Computed values

ScRbS$_2$ [#166]; hybrid DFT (HSE06); volume: 24.3 Å³ per atom [experimental value: volume 23.98 Å³/atom (293 K, diffraction)]
Ag$_3$Ca$_4$Ge [#166], neutral Ag antisite on the Ge site, 32-atom supercell, elemental reference states; hybrid DFT (HSE06) (remark: doubtful: it includes the strain energy of another functional's geometry); formation energy: 0.96 eV